{"compound": "Cu₂AuNi₃Sb₂", "space_group": "Amm2, no. 38", "method": "MACE-MPA-0 (machine-learned potential)", "remark": "without LO-TO splitting", "highest phonon wavenumber at q = 0 (without LO–TO splitting) [cm^-1]": 181}
{"compound": "β-lead(II) oxide", "system": "ε_[001] = +0.8%, uniaxial", "method": "rev-vdW-DF2", "electron effective mass [m_0]": 0.32}
{"compound": "Al₂Cu₂PtIrHf₂", "space_group": "P4̄m2, no. 115", "method": "r²SCAN", "ρ [g/cm^3]": 12.49, "mean NN distance [Å]": 2.706, "length of lattice vector a [Å]": 4.435, "c lattice constant [Å]": 6.255, "⟨d⟩ from the Hf site to its 8 NNs [Å]": 2.714}
{"compound": "Mn₂Na₂NiO₆", "space_group": "R3, no. 146", "method": "HSE", "direction-averaged hole mass m_h (harmonic mean) [m_0]": 2.467, "largest single-site spin moment (m_max) [μB]": 2.974}
{"compound": "UAsTe", "space_group": "P4/nmm, no. 129", "method": "GGA-PBEsol", "average DOS within approximately ±0.2 eV of the Fermi level [states/eV per atom]": 2.585, "spin polarisation in the vicinity of the Fermi level [%]": 88.12, "largest single-site spin moment (m_max) [μB]": 2.004, "measured": "UAsTe (I4/mmm): ordered moment 1.29 μB (for U, neutron diffraction)"}
{"compound": "V₂MgO₂F₈", "space_group": "C2/m, no. 12", "system": "-2% (001) biaxial strain", "method": "HSE06+D3", "length of lattice vector a [Å]": 8.351, "b lattice parameter [Å]": 6.282, "c lattice constant [Å]": 7.700, "ρ [g/cm^3]": 2.831, "mean NN distance [Å]": 1.745, "shortest bond length from O to its first coordination sphere [Å]": 1.544}
{"compound": "fcc Ar", "space_group": "Fm-3m", "system": "at 2 GPa", "method": "TASK", "direction-averaged hole mass m_h (harmonic mean) [m_0]": 2.387}
{"compound": "Co₂UGe₂", "space_group": "I4/mmm, no. 139", "system": "+2.4% (001) biaxial strain", "method": "HSE", "remark": "doubtful", "V/N [A^3/atom]": 17.5, "measured": "unstrained Co2UGe2 (I4/mmm): volume 15.81 Å³/atom (diffraction)"}
{"compound": "Pb₄GeSTe₄", "space_group": "I4mm, no. 107", "method": "HSE12", "calculated energy gap [eV]": 0.83}
{"compound": "Cd₅SnSe₅Te", "space_group": "P2/m, no. 10", "system": "at 3 GPa", "method": "GGA-PBEsol", "V/N [A^3/atom]": 22.8}
{"compound": "alpha-zinc phosphide", "space_group": "P4₂/nmc, no. 137", "system": "at 10 GPa", "method": "HSE", "calculated lowest direct bandgap [eV]": 1.126, "measured": "Zn3P2 (tetragonal, P42/nmc) at ambient pressure: band gap 1.5 eV (direct)"}
{"compound": "Sc3CoAl3Ge2", "space_group": "P-62m", "method": "GGA-PBEsol", "remark": "without LO-TO splitting", "highest phonon wavenumber at q = 0 (without LO–TO splitting) [cm^-1]": 388}
{"compound": "LaPbPSe", "space_group": "R3m, no. 160", "method": "r²SCAN", "ΔH_f [eV/atom]": -1.31}
{"compound": "Al₄ScY₃O₁₂", "space_group": "Pm, no. 6", "method": "r²SCAN", "ΔH_f [eV/atom]": -3.62}
{"compound": "AlPb₂AgLa", "space_group": "I4̄m2, no. 119", "method": "LAK", "average DOS within approximately ±0.2 eV of the Fermi level [states/eV per atom]": 0.375}
{"compound": "chalcopyrite cadmium silicon phosphide", "system": "ε_[110] = -2.4%, uniaxial", "method": "vdW-DF-cx", "direction-averaged hole mass m_h (harmonic mean) [m_0]": 0.286, "measured": "unstrained CdSiP2 (chalcopyrite, I-42d): hole mass 0.7 m_e"}
{"compound": "Mg₄PbSe₂Te₃", "space_group": "I4̄m2, no. 119", "method": "PET-OMat-S (machine-learned potential)", "ΔH_f [eV/atom]": -0.86}
{"compound": "silicon monoselenide (SiSe)", "space_group": "P6₃mc, no. 186", "method": "vdW-DF", "calculated lowest direct bandgap [eV]": 1.446}
{"compound": "C₇H₄NiO₂S₇", "space_group": "C2/c, no. 15", "system": "at 1 GPa", "method": "r²SCAN+D3(BJ)", "remark": "doubtful", "direction-averaged hole mass m_h (harmonic mean) [m_0]": 5.186}
{"compound": "Ni₃CrAs₂", "space_group": "Ibam, no. 72", "method": "r²SCAN+rVV10", "average DOS within approximately ±0.4 eV of the Fermi level [states/eV per atom]": 0.711, "spin polarisation in the vicinity of the Fermi level [%]": -13.04, "largest single-site spin moment (m_max) [μB]": 2.395}
{"compound": "lithium orthotantalate (Li₃TaO₄)", "space_group": "Pmn2₁, no. 31", "method": "DFT-LDA", "electron effective mass [m_0]": 0.70}
{"compound": "RuCo6", "space_group": "C2/m", "system": "+1% biaxial strain in the (100) plane", "method": "MACE-MPA-0 (machine-learned potential)", "strain energy per atom [meV per atom]": 2.142, "average in-plane normal stress (+ tensile, − compressive) [GPa]": 2.942}
{"compound": "PbAu₆Sr₂", "space_group": "Fm3̄m, no. 225", "method": "MS1", "V/N [A^3/atom]": 24.4}
{"compound": "TaC", "space_group": "P-62m", "system": "on the lattice of TaN", "method": "r²SCAN", "average DOS within approximately ±0.2 eV of the Fermi level [states/eV per atom]": 0.596}
{"compound": "Y₄SiGeTe₂", "space_group": "Cmmm, no. 65", "method": "r²SCAN", "ΔH_f [eV/atom]": -1.27}
{"compound": "Cu₂BaO₃", "space_group": "Cmmm, no. 65", "system": "-0.5% (001) biaxial strain", "method": "r²SCAN", "length of lattice vector a [Å]": 3.961, "b lattice parameter [Å]": 11.53, "c lattice constant [Å]": 3.906, "ρ [g/cm^3]": 5.816, "mean NN distance [Å]": 2.029, "shortest bond length from Ba to its first coordination sphere [Å]": 2.782}
{"compound": "Al₄As₃Sb", "space_group": "P4̄m2, no. 115", "method": "GGA-PBEsol", "electron effective mass [m_0]": 0.20}
{"compound": "KCs₂SbF₆", "space_group": "Fm3̄m, no. 225", "method": "HSE", "length of lattice vector a [Å]": 9.571, "ρ [g/cm^3]": 4.096, "mean NN distance [Å]": 2.472}
{"compound": "CdAg₂GeO₃Se", "space_group": "Cm, no. 8", "method": "MACE-MPA-0 (machine-learned potential)", "lowest zone-centre optic mode frequency (negative when imaginary) [cm^-1]": 39.70}
{"compound": "La3Cu3Sb4", "space_group": "I-43d", "system": "+1.5% biaxial strain in the (110) plane", "method": "GGA-PBEsol", "absorption edge at α = 10 μm⁻¹ [eV]": 1.095, "R(589 nm) [%]": 54.42, "index of refraction at 589 nm": 4.413, "optical extinction coefficient at a wavelength of 589 nm": 3.070, "index of refraction at 193 nm": 1.184, "optical extinction coefficient at a wavelength of 193 nm": 2.232}
{"compound": "Ni3Cu2Zn3", "space_group": "Immm", "method": "r²SCAN", "V/N [A^3/atom]": 11.6}
{"compound": "In₂B₂NAs₃", "space_group": "Amm2, no. 38", "method": "r²SCAN", "maximum first-shell N–neighbour separation r_max [Å]": 1.493}